Nb2C in P-3m1, #164
functional: r2SCAN+rVV10
V/N: 14.0 A^3/atom

Y2SrO4 in Fd-3m, #227, no spin
functional: r2SCAN+rVV10
V/N: 16.6 A^3/atom
experiment: Y2SrO4 (Pnma): volume 14.58 Å³/atom (diffraction)